With PW91, we obtain for BeCdNF (P3m1) (at 5 GPa) an average DOS within approximately ±0.2 eV of the Fermi level of 0.181 states/eV per atom.
Calculations on orthorhombic PdNi2 (Immm) (uniaxial [001] strain of -0.75%) with WC yield an average DOS within approximately ±0.2 eV of the Fermi level of 1.698 states/eV per atom, a ⟨vF⟩ of 2.353 10⁵ m/s, a DOS spin polarization near EF of -82.48 % and a max. atomic spin moment ms of 0.770 μB.
Calculations on tetragonal In2CN (P4/mmm) with DFT-LDA yield an average DOS within approximately ±0.2 eV of the Fermi level of 0.426 states/eV per atom and a ⟨vF⟩ of 5.419 10⁵ m/s.
Calculations on tetragonal CoRh (P4/mmm) with SCAN yield an average DOS within approximately ±0.2 eV of the Fermi level of 1.020 states/eV per atom, a DOS spin polarization near EF of -25.00 % and a max. atomic spin moment ms of 1.956 μB.
Calculations on orthorhombic Ta3Mo5 (Pmmm) (+1.5% (010) biaxial strain) with DFT (PBEsol) yield an average DOS within approximately ±0.2 eV of the Fermi level of 0.558 states/eV per atom, an E_strain of 7.649 meV/atom and an average in-plane normal stress (+ tensile, − compressive) of 5.259 GPa.
Calculations on MoReS4 (P-6m2) with PW91 yield an average DOS within approximately ±0.2 eV of the Fermi level of 0.580 states/eV per atom.
Calculations on rhombohedral Mn2NiCuSb2 (R3m) (uniaxial [0001] strain of -1.6%) with DFT (PBEsol) yield an average DOS within approximately ±0.2 eV of the Fermi level of 0.398 states/eV per atom, a DOS spin polarization near EF of -5.99 %, a max. atomic spin moment ms of 3.835 μB, an E_strain of 1.927 meV/atom and a uniaxial tensile stress (negative in compression) of -2.238 GPa.
Calculations on orthorhombic TiTaSi4 (F222) (at p = 8 GPa) with WC yield an average DOS within approximately ±0.2 eV of the Fermi level of 0.249 states/eV per atom.
With LAK, we obtain for ZrTaSiGe (Pmm2) an average DOS within approximately ±0.2 eV of the Fermi level of 0.399 states/eV per atom.
Calculations on full-Heusler MnRu2Ge with DFT (PBEsol) (remark: not the ground state) yield an average DOS within approximately ±0.2 eV of the Fermi level of 0.611 states/eV per atom, a ⟨vF⟩ of 3.021 10⁵ m/s, a DOS spin polarization near EF of 93.32 % and a max. atomic spin moment ms of 2.910 μB. Experimentally, it has an ordered moment of 3.8 μB (for Mn, neutron diffraction).
Calculations on cubic Cr3Ge (Pm-3m) with DFT (PBE) yield an average DOS within approximately ±0.2 eV of the Fermi level of 1.366 states/eV per atom and a ⟨vF⟩ of 2.393 10⁵ m/s.
Calculations on tetragonal NiAg2Zn (P4/mmm) with revPBE yield an average DOS within approximately ±0.2 eV of the Fermi level of 0.328 states/eV per atom and a ⟨vF⟩ of 5.983 10⁵ m/s.